Calculated properties

At the r2SCAN level, CuTaO₃ (R3̄c, no. 167) shows a theoretical minimum direct energy gap of 0.94 eV. As measured, it has a band gap of 2.23 eV (powder, diffuse reflectance).
According to HSE06, Rb2Ag2HfSe4 (C222) has a theoretical minimum direct energy gap of 3.00 eV.
At the HSE06 level, La₂Th₂O₇ (P4̄m2, no. 115) shows a theoretical minimum direct energy gap of 4.25 eV.
According to HSE06, TlAuSe₂ (P4/mbm, no. 127) has a theoretical minimum direct energy gap of 0.91 eV.